formula & symmetry & system & functional & remark & result & experiment \\
\hline
Na4SnS4 & P-421c & (001) surface, 7.0 Å film & HSE06@PBE & - & calculated bandgap energy 3.03 eV & bulk Na4SnS4 (tetragonal, second modification): band gap = 3.25 eV \\
GaAl4P5 & I-4 & - & SevenNet-l3i5+D3(BJ) (machine-learned potential) & - & arithmetic mean of the Voigt and Reuss shear moduli 41.55 GPa; Hill-averaged Young's modulus 108.4 GPa; C11 137.9 GPa; C12 63.73 GPa; C13 75.45 GPa; C33 126.2 GPa & - \\
GaAlAsP & Pmc2_1 & - & DFT-PBEsol & - & average bond length from P to its 4 closest atoms 2.369 angstrom & - \\
AgAl & P3m1 & zinc atom occupying an aluminum lattice site (site 3 of 4), with 25% zinc & PW91 & - & D(E) averaged from about 0.4 eV below to about 0.4 eV above E_F 0.315 states/eV per atom & - \\
Hf6CN3 & Pm & zirconium atom occupying a hafnium lattice site (site 1 of 6), with 8.33% zirconium & DFT-r2SCAN & - & D(E) averaged from about 0.4 eV below to about 0.4 eV above E_F 0.387 states/eV per atom & - \\
PtNi3Al4 & Cmmm & (100) slab, 14.6 Å thin film & DFT-PBEsol & - & WF 4.36 eV & - \\
molybdenum mononitride & P6_3/mmc & tungsten atom occupying a molybdenum lattice site (site 1 of 2), 1/16 substitution & DFT-PBE & - & ΔE_sub 0.21 eV & - \\
BC8 germanium & - & - & DFT-PBEsol & - & D(E) averaged from about 0.4 eV below to about 0.4 eV above E_F 0.223 states/eV per atom & - \\
ScAgO2 & P63/mmc & neutral O vacancy, 32-atom cell, from the pure elements & DFT-PBE & - & defect formation energy 4.45 eV & - \\
Hf5ZrN6 & C2/m & - & DFT-PBEsol & - & ΔH_f -1.98 eV atom⁻¹ & - \\
C14 Laves phase NbFe2 & - & (10-10) slab, 8.1 Å thin film & MEAM (force field) & - & surface energy γ 2.50 J m⁻² & - \\
VWN2 & Pmm2 & Sn substituting for W, 12.5% Sn & DFT-r2SCAN & doubtful: the average over energy may be far from the value at the Fermi level itself, and can even change the other way & D(E) averaged from about 0.4 eV below to about 0.4 eV above E_F 0.397 states/eV per atom & - \\
Mo2Co2Ni & I4/mmm & - & DFT-PBEsol & - & unit-cell edge length a 2.600 angstrom; lattice parameter c 18.25 angstrom; theoretical density 9.920 g cm⁻³; average distance from each atom to its closest neighbor 2.496 angstrom; closest atom–atom distance 2.436 angstrom & - \\
tetragonal strontium titanate & I4/mcm & neutral titanium-on-strontium antisite defect, supercell of 40 atoms & DFT-PBEsol & doubtful: the moment doesn't fit the electron count, so bands are partly filled on this k-mesh & calculated max. energy gap near E_F 2.196 eV; calculated E_gap (HOMO-LUMO) 0.000 eV & undoped SrTiO3 (perovskite, I4/mcm): band gap = 3.26 eV (single crystal, 3 K, optical absorption) \\
AlBP2 & C2/m & (100) slab, 5.9 Å thin film & DFT-PBEsol & - & WF 4.82 eV & - \\
carbon & Fd-3m & (110) slab, 7.5 Å slab, dangling bonds saturated with H & HSE06@PBE & - & calculated lowest direct band-gap energy E_dir 2.950 eV & bulk C (diamond, Fd-3m): smallest direct gap = 7.02 eV (single crystal, 295 K, type IIb, optical) \\
Ba2ZrPbO6 & I4/m & nitrogen atom occupying an oxygen lattice site (4-fold site), with 8.33% nitrogen & DFT-r2SCAN & - & unit-cell edge length a 5.998 angstrom; lattice parameter c 8.582 angstrom; ⟨d_NN⟩ (dopant site, 2-fold coordination) 2.189 angstrom; change in average atomic volume 1.188 % & - \\
Ga2AlN3 & Cmc2_1 & neutral nitrogen vacancy defect (site 3 of 3), 24-atom supercell, referenced to the pure elements & MACE-MPA-0 (machine-learned potential) & - & defect formation energy 3.80 eV & - \\
1T-lithium titanium disulfide & - & - & DFT-PBEsol & - & ΔH_f -1.52 eV atom⁻¹ & - \\
nickel monoaluminide & R-3m & - & PBE+rVV10L & - & D(E) averaged from about 0.4 eV below to about 0.4 eV above E_F 0.512 states/eV per atom & - \\
BeSiP2 & R3m & (11-20) slab, 5.4 Å thin film & DFT-PBEsol & - & average distance from each atom to its closest neighbor 2.147 angstrom; film thickness t from the outermost nuclear positions 4.075 angstrom; closest atom–atom distance 2.085 angstrom & - \\
wurtzite indium antimonide & P6_3mc & (10-10) slab, 16.2 Å thin film & WC & - & calculated lowest direct band-gap energy E_dir 0.271 eV & bulk InSb (cubic, F-43m): band gap = 0.18 eV (300 K) \\
YInTeSe & R3m & (11-20) slab, 6.3 Å thin film & PET-OMat-S (machine-learned potential) & - & surface energy γ 0.47 J m⁻² & - \\
CoNiGeSi & P2_1 & (001) slab, 9.0 Å thin film & PET-OMat-S (machine-learned potential) & - & surface energy γ 1.32 J m⁻² & - \\
BaAgAs & P6_3/mmc & - & optB88-vdW & doubtful: it includes the strain energy of another functional's geometry & ΔH_f -0.85 eV atom⁻¹ & - \\
HgMgS2 & - & slab cut parallel to the (110) plane, slab thickness ca. 11 Å, Miller indices {100} in the underlying cubic lattice, Pb substitution at the outermost Hg positions & DFT-PBE & - & D(E) averaged from about 0.2 eV below to about 0.2 eV above E_F 0.084 states/eV per atom & - \\
MgRuO3 & R3c & - & DFT-r2SCAN & - & calculated bandgap energy 0.00 eV & - \\
cesium iodide & - & slab cut parallel to the (110) plane, roughly 11 Å in thickness, outermost Cs sites occupied by Tl & AM05 & - & calculated bandgap energy 2.80 eV & - \\
tantalum pentoxide & Cmmm & - & PW91 & doubtful: it includes the strain energy of another functional's geometry & ΔH_f -2.94 eV atom⁻¹ & Ta2O5 (phase not stated): formation enthalpy = -2090 kJ/mol (298 K) \\
RuRh & C2/m & (001) slab, 4.1 Å thin film & DFT-PBEsol & - & surface energy γ 2.90 J m⁻² & - \\
Ga2CS & R3m & (11-20) surface, 7.0 Å film & DFT-PBE & - & surface energy γ 0.97 J m⁻² & - \\
Zn2SeTe & P3m1 & (11-20) slab, 4.1 Å thin film & PW91 & - & surface energy γ 0.25 J m⁻² & - \\